Simulation summary

| Formula | Space group | System | expt. | Functional | Result |
|---|---|---|---|---|---|
| fcc elemental tantalum | - | - | Ta (P-421m): volume = 18.44 Å³/atom (295 K, diffraction) | r2SCAN | volume 18.7 Å³/atom |
| LiHg3 | P63/mmc | (0001) plane strained biaxially by +3.6% | - | PBEsol | volume 20.8 Å³/atom |
| InGaS3 | R3c | +1.5% shear strain between [11-20] and [1-100] | - | PBE | mean distance to the nearest neighbour 2.431 Å; shortest distance from Ga to its first shell of neighbours 2.387 Å; longest distance from Ga to its first shell of neighbours 2.699 Å |
| Ga3AlAs4 | P3m1 | +1.5% [0001] uniaxial strain | - | GFN1-xTB (tight binding) | volume 23.6 Å³/atom |